First-principles data

PBE predicts that a (11-20)-oriented surface of ordered Ga0.25Al0.75P0.5Sb0.5 in #160 (6.2 Å film) has a surface energy of 0.57 J/m^2. PBE+D3(BJ) predicts that a sheet of alpha-SnO in P4/nmm (1 layer) has an electron affinity χ of 2.36 eV. In experiments on SnO (P4/nmm), the electron affinity is 3.8 eV (printed film about 4 nm thick, UPS). revPBE predicts that a (11-20)-oriented surface of PtNiCuAl2 in #156 (8.1 Å film) has a calculated E_gap of 0.00 eV. PBEsol predicts that a (11-20)-oriented surface of InScNP in #160 (7.5 Å film) has a calculated minimum direct energy gap of 1.314 eV. HSE06@PBE gives a (0 1 0)-oriented surface of Ga2AlAs3 in #44 (6.0 Å film) a VBM depth below vacuum of 5.63 eV. HSE06@PBE predicts that Mo3Se5Te in #8 has a calculated E_gap of 1.26 eV. r2SCAN gives a (10-10) film of CaGa2 (about 8 Å thick, with Al for the outermost Ga) (remark: doubtful) a DOS near E_F (about ±0.2 eV) of 0.623 states/eV per atom. MACE-MPA-0 (machine-learned potential) gives TiWGe2Si2 in #5 (remark: without LO-TO splitting) a highest-frequency Γ mode without LO–TO splitting of 356 cm-1. PBEsol predicts that a (0 1 0)-oriented surface of ordered NiGe0.5Si0.5 in #11 (5.1 Å film) has a work function Φ of 4.66 eV. PBE predicts that a (11-20)-oriented surface of SiC in #166 (10.8 Å film) has a work function Φ of 4.79 eV. Measurements on SiC (4H, P63mc) find a work function of 4.5 eV. PBE gives substitutional tin on the arsenic site (Sn_As) in Cu3AsSe4 in #121 (1 in 4) a DOS near E_F (about ±0.4 eV) of 0.446 states/eV per atom. MACE-MPA-0 (machine-learned potential) predicts that NiO in #225 (remark: not the ground state) has a volume of 9.6 Å³/atom. Measurements on NiO (Fm-3m) find a volume of 9.11 Å³/atom (diffraction). HSE06@PBE gives the (001) surface of GaAlS3 in C2/m (6.8 Å film) an electron affinity χ of 4.25 eV. PBEsol predicts that the (100) surface of NaAgO2 in C2/m (5.6 Å film) has a VBM depth below vacuum of 5.60 eV. LDA predicts that a (111) slab of Pd (about 11 Å thick, with Au for the outermost Pd) has a calculated E_gap of 0.00 eV. HSE06@PBE predicts that a sheet of Ga2SeS in P-3m1 (2 layers) has an electron affinity χ of 3.70 eV. PBE0 gives Ti4PdPt3Si4 in #215 a calculated E_gap of 2.25 eV. LDA predicts that S substituting for P in MgCdPI in P3m1 (under -1% of biaxial strain in the (0001) plane (on the ordered crystal's own axes), 1 in 9) (remark: doubtful: it includes the strain energy of another functional's geometry) has a substitutional energy of -0.56 eV. TPSS gives substitutional selenium on the boron site (Se_B) in hexagonal ReB2 (1 in 16) (remark: doubtful: it includes the strain energy of another functional's geometry) a substitutional energy of 5.21 eV. PBE predicts that MnCoAl2 in #123 has a DOS near E_F (about ±0.2 eV) of 0.426 states/eV per atom, an average v_F of 4.012 10⁵ m/s, an electron spin polarization in an energy window around E_F of -0.46 % and a largest atomic spin magnetic moment of 2.388 μB. rSCAN gives a (1 0 0)-oriented surface of ZrSe2 in #29 (13.3 Å film) an electron affinity χ of 3.24 eV. Experiment gives ZrSe2 (P-3m1) an electron affinity of 5.02 eV ((001) face, photoemission threshold minus known band gap). LDA gives a sheet of Mo2S3Se in C2/m (1 layer) (remark: doubtful) an electron affinity χ of 4.29 eV. HSE06@PBE gives InBAl2N4 in #6 a calculated E_gap of 3.53 eV. PBE predicts that a (110) slab of CuSn4 (about 8 Å thick) has a work function Φ of 4.03 eV.